DFT results

With r²SCAN+U, we obtain for CaMn3Si2O8 (space group Pmn21, orthorhombic) a calculated direct gap Eg^dir of 3.07 eV.

Calculations on Cu3PSe4 (copper selenophosphate) (space group I-42m, tetragonal) with DFT-HSE06 yield a calculated direct gap Eg^dir of 1.00 eV and a calculated electronic band gap Eg with SOC included of 0.88 eV. As measured, Cu3PSe4 (Pmn21) has an optical gap of 1.4 eV (at room temperature, by diffuse reflectance, on a powder) and a band gap of 1.4 eV (powder, 295 K, diffuse reflectance).

With DFT-HSE06, we obtain for InNbBO3N (space group P3, trigonal) a calculated direct gap Eg^dir of 2.03 eV and a calculated electronic band gap Eg with SOC included of 1.19 eV.

With DFT-HSE06, we obtain for CaBiZnO2(AsO4) (space group Pnma, orthorhombic) a calculated direct gap Eg^dir of 4.59 eV.

Calculations on BeSiN2 (beryllium silicon nitride) (space group Pca21, orthorhombic) with DFT-HSE06 yield a calculated direct gap Eg^dir of 5.76 eV.

With DFT-HSE06, we obtain for AcTaO4 (space group P21/c, monoclinic) a calculated direct gap Eg^dir of 5.22 eV, a calculated electronic band gap Eg with SOC included of 5.06 eV, a density of 9.12 g/cc and an energy above the convex hull of competing phases of 11 meV per atom.

With r²SCAN+U, we obtain for SrMn3(P2O7)2 (space group P21/c) a calculated direct gap Eg^dir of 4.35 eV.

Calculations on Cs2PtI6 (cesium platinum iodide) (space group Fm-3m, cubic) with DFT-HSE06 yield a calculated direct gap Eg^dir of 1.36 eV. As measured, it has an optical gap of 1.3 eV (powder, UV-vis-NIR with integrating sphere).

With HSE06+D3, we obtain for HgCd4Te5 (space group R3m, rhombohedral) a calculated direct gap Eg^dir of 1.13 eV, a calculated electronic band gap Eg with SOC included of 0.82 eV, a density of 6.38 g/cc and an energy above the convex hull of competing phases of 2 meV per atom. In the lab, HgCd4Te5 (alloy, F-43m) shows a band gap of 1.05 eV (300 K, optical transmission).

Calculations on Ta2SiTe4 (space group P-1, triclinic) with DFT-HSE06 yield a calculated direct gap Eg^dir of 0.65 eV.

Calculations on BaCoGeO4 (space group P63, hexagonal) with r²SCAN+U yield a calculated direct gap Eg^dir of 3.01 eV.

Calculations on LaN (lanthanum nitride) (space group F-43m, cubic) with DFT-HSE06 yield a calculated direct gap Eg^dir of 3.20 eV and a calculated electronic band gap Eg with SOC included of 2.08 eV.

Calculations on HfGeSe3 (space group R-3, rhombohedral) with r²SCAN+rVV10 yield a calculated direct gap Eg^dir of 1.08 eV.

With r²SCAN+rVV10, we obtain for AgIn3TeSe4 (space group P1) a calculated direct gap Eg^dir of 0.80 eV.

With DFT-HSE06, we obtain for Ga2GeO5 (space group C2/c, monoclinic) a calculated direct gap Eg^dir of 4.44 eV and a calculated electronic band gap Eg with SOC included of 4.39 eV.

Calculations on Zn2Al2Te5 (space group C2, monoclinic) with DFT-HSE06 yield a calculated direct gap Eg^dir of 2.62 eV.

With DFT-HSE06, we obtain for B3 beryllium selenide a calculated direct gap Eg^dir of 5.43 eV, a density of 4.28 g/cc and an energy above the convex hull of competing phases of -939 meV per atom. In the lab, it shows a smallest direct gap of 5.5 eV (zincblende, direct gap at zone centre) and a density of 4.315 g/cm³ (sphalerite).

With DFT-HSE06, we obtain for Na2Sr4(O2)5 (space group P-1, triclinic) a calculated direct gap Eg^dir of 4.91 eV and a calculated electronic band gap Eg with SOC included of 4.66 eV.

Calculations on RbGaPo2 (space group C2/c) with DFT-HSE06 yield a calculated direct gap Eg^dir of 1.18 eV, a calculated electronic band gap Eg with SOC included of 0.52 eV, a density of 5.75 g/cc and an energy above the convex hull of competing phases of -43 meV per atom.

Calculations on Cs2Se3S (space group P21/c, monoclinic) with r²SCAN+rVV10 yield a calculated direct gap Eg^dir of 1.52 eV.

Calculations on CaSmAlSiO6 (space group R3, rhombohedral) with DFT-HSE06 (remark: 4f levels left out) yield a calculated direct gap Eg^dir of 6.55 eV.

Calculations on LaNbO4 (lanthanum niobate) (space group I41/a, tetragonal) with DFT-HSE06 yield a calculated direct gap Eg^dir of 5.93 eV, a density of 5.80 g/cc and an energy above the convex hull of competing phases of -84 meV per atom. In experiments on LaNbO4 (monoclinic fergusonite, C2/c), the band gap is 4.35 eV (powder, UV-vis diffuse reflectance). In experiments on LaNbO4 (monoclinic, C2/c), the density is 5.906 g/cm³ (powder, X-ray density, XRD unit cell).

With DFT-HSE06, we obtain for CdBeS2 (space group I-42d) a calculated direct gap Eg^dir of 3.56 eV.

Calculations on BeCN2 (space group P-3c1, trigonal) with DFT-HSE06 yield a calculated direct gap Eg^dir of 3.46 eV.

Calculations on SrBiCuS3 (space group Cmcm, orthorhombic) with DFT-HSE06 yield a calculated direct gap Eg^dir of 2.41 eV.

With DFT-HSE06, we obtain for Sr11As6O2 (space group P-4m2, tetragonal) a calculated direct gap Eg^dir of 1.51 eV.

Calculations on Na2Th8(CN2)5N8 (space group I4/mmm, tetragonal) with DFT-HSE06 yield a calculated direct gap Eg^dir of 2.41 eV and a calculated electronic band gap Eg with SOC included of 2.19 eV.

With DFT-r2SCAN, we obtain for Cd6HfO8 (space group Fm-3m, cubic) a calculated direct gap Eg^dir of 0.74 eV.

With DFT-HSE06, we obtain for TiO2 (titanium dioxide) (space group I4/mmm, tetragonal) a calculated direct gap Eg^dir of 3.86 eV. In the lab, TiO2 (anatase, I41/amd) shows a smallest direct gap of 3.5 eV.

With DFT-HSE06, we obtain for CuPS2 (space group C2/c, monoclinic) a calculated direct gap Eg^dir of 2.32 eV.

With DFT-HSE06, we obtain for NaTh2N3 (space group P63/mmc, hexagonal) a calculated direct gap Eg^dir of 2.55 eV.

With DFT-HSE06, we obtain for SnGe2Si (space group I-42d) a calculated direct gap Eg^dir of 1.05 eV, a calculated electronic band gap Eg with SOC included of 0.87 eV, a density of 4.92 g/cc and an energy above the convex hull of competing phases of 43 meV per atom.